1. YNaS2 (space group #141): HSE06 (remark: doubtful: it includes the strain energy of another functional's geometry) formation energy -2.02 eV per atom
2. CuLuO2 (space group #194), using the YCuO2 cell parameters: HLE16 calculated smallest direct gap 3.617 eV
3. ZnY2Sb (space group #38): GGA-PBEsol D(E) averaged from about 0.2 eV below to about 0.2 eV above EF 0.749 states/eV per atom, mean Fermi speed 3.087 10⁵ m/s, G_Hill 44.05 GPa, Young's modulus (Voigt–Reuss–Hill average) 110.1 GPa, ħω_p (directional average) 2.966 eV, bulk resistivity × MFP, directional mean 19.64 10⁻¹⁶ Ω m²
4. Ta2Sr4O9 (space group #176), using the Ca4Ta2O9 cell parameters: r2SCAN+rVV10 calculated smallest direct gap 5.032 eV
5. Pt4CrV (space group #47), +1.5% uniaxial deformation along [010]: HSE06 (remark: doubtful: the cells may be in different spin or electronic states, so their differences needn't come from the stated change) maximum spin magnetic moment on a single atom 3.553 μB, E(ε) − E(0) -0.682 meV per atom, uniaxial tensile stress (negative in compression) 0.369 GPa
6. AgCoTi4 (space group #123): SevenNet-l3i5 (machine-learned potential) G_Hill 34.30 GPa, Young's modulus (Voigt–Reuss–Hill average) 95.15 GPa, elastic stiffness constant C11 199.8 GPa, elastic stiffness constant C12 124.4 GPa, elastic stiffness constant C13 128.5 GPa, elastic stiffness constant C33 138.9 GPa
7. CdHg3O4 (space group Pm-3m): HSE06 calculated E_gap 0.00 eV
8. GeO2 (space group #33), +1% uniaxial deformation along [100]: GGA-PBEsol (remark: without LO-TO splitting) ω_max(Γ) 909 cm^-1; vs experiment: unstrained GeO2 (rutile-type, P42/mnm): highest zone-centre phonon = 873 cm⁻¹ (300 K, micro-Raman spectroscopy)